crystal & space group & system & method & remark & result & experiment \\
\hline
ZnRhV & No. 129 & -1% isotropic strain within the (001) plane & r²SCAN & - & volume 13.3 Å^3/atom & - \\
RbScGeCl6 & P312 & - & PBEsol & - & calculated band-gap energy 3.11 eV & - \\
TaGe2 & I4/mmm & on the lattice of MoGe2 & PBEsol & - & N(E) within ~0.2 eV of E$_F$ 0.256 states/eV per atom; Fermi velocity averaged over the Fermi surface 8.172 10⁵ m/s; isotropically averaged Drude plasma energy 5.882 eV; ħω_p,ab 6.303 eV; Drude ħω_p (c-axis component) 4.932 eV; (ρλ)_avg over directions 13.22 10⁻¹⁶ Ω m² & - \\
Ti3Co & P63/mmc & - & LDA & - & N(E) within ~0.2 eV of E$_F$ 1.611 states/eV per atom & - \\
InAl5AsSb5 & P3m1 & +1.5% biaxial strain in the (11-20) plane & PET-MAD-S 1.6 (machine-learned potential) & - & volume 29.9 Å^3/atom & - \\
PdAuCaGe$_2$ & No. 119 & - & SG4 & - & volume 19.2 Å^3/atom & - \\
MoNb$_4$ & No. 87 & ε$_{biax}$ = +1% in the (001) plane, all other strains zero & r²SCAN & - & lowest zone-center optical phonon frequency (negative if imaginary) 157.9 cm-1 & - \\
AuCa$_2$ & No. 139 & lattice parameters set to Ca$_2$Rh values & TM & - & Fermi velocity averaged over the Fermi surface 4.901 10⁵ m/s & - \\
RuPt2AgAl2 & P-4m2 & - & r²SCAN & - & out-of-plane (c-axis) ρλ product 38.99 10⁻¹⁶ Ω m² & - \\
BePbZn2S4 & I-42m & on the lattice of BeHgZn2S4 & HSE06 & - & mean nearest-neighbour distance 2.216 Å; average of the 4 shortest interatomic distances from the Pb site 2.713 Å & - \\
ZnHgMgSe$_3$ & No. 156 & -1% isotropic strain within the (11$\bar{2}$0) plane & Hartree-Fock & without LO-TO splitting & highest Γ-point phonon frequency 305 cm-1 & - \\
BiCu$_2$LaO$_2$Se$_2$ & No. 99 & +1.5% isotropic strain within the (100) plane & r2SCAN+D3(BJ) & - & elastic strain energy 3.716 meV/atom; mean in-plane normal stress in the tension-positive convention 2.242 GPa & - \\
SnNi$_2$Sb & No. 166 & - & HSE06 & doubtful: it relaxed to a cell whose proportions differ from the given one's by over 8%; without LO-TO splitting & highest Γ-point phonon frequency 163 cm-1 & - \\
Rb$_2$Cs$_2$OAt$_2$ & No. 139 & - & SG4 & - & average electron effective mass 0.29 m_e & - \\
In$_4$NPAs$_2$ & No. 160 & -1% [1$\bar{1}$00] uniaxial strain & HISS & - & N(E) within ~0.2 eV of E$_F$ 0.035 states/eV per atom; elastic strain energy 0.585 meV/atom; uniaxial stress (tension positive) -0.840 GPa & - \\
ZnPbCs$_2$F$_6$ & No. 225 & - & r²SCAN & without LO-TO splitting & highest Γ-point phonon frequency 455 cm-1 & - \\
Au$_3$Y$_2$Ca & No. 123 & - & PBEsol & - & intrinsic resistivity at 300 K 20.5 uOhm cm & - \\
MgC2 & P42/mnm & - & HSE06 & - & calculated minimum direct energy gap 3.948 eV & - \\
Cu$_3$AsSe$_3$S & No. 160 & - & PET-MAD-S 1.6 (machine-learned potential) & - & lowest zone-center optical phonon frequency (negative if imaginary) 69.19 cm-1 & - \\
WNbTa$_2$C$_2$ & No. 156 & - & MACE-MPA-0 (machine-learned potential) & without LO-TO splitting & highest Γ-point phonon frequency 564 cm-1 & - \\
NiSc$_2$La & No. 123 & - & PBEsol & - & lowest zone-center optical phonon frequency (negative if imaginary) 81.19 cm-1 & - \\
TeO2 & Pmc21 & - & HSE06+D3(BJ) & - & volume 14.9 Å^3/atom & TeO2 (P41212): volume 14.66 Å³/atom (diffraction) \\
CaMg5N2Bi2 & I4/mmm & - & PBEsol & doubtful: the cell and its end members may not have kept one structure & alloy formation enthalpy from the Pm$\bar{3}$m parent compounds Ca$_3$NBi and Mg$_3$NBi 3.611 meV/atom & - \\
2H-SiC & - & +1.6% [1$\bar{1}$00] uniaxial strain & r²SCAN & - & elastic strain energy 4.105 meV/atom; uniaxial stress (tension positive) 8.010 GPa & - \\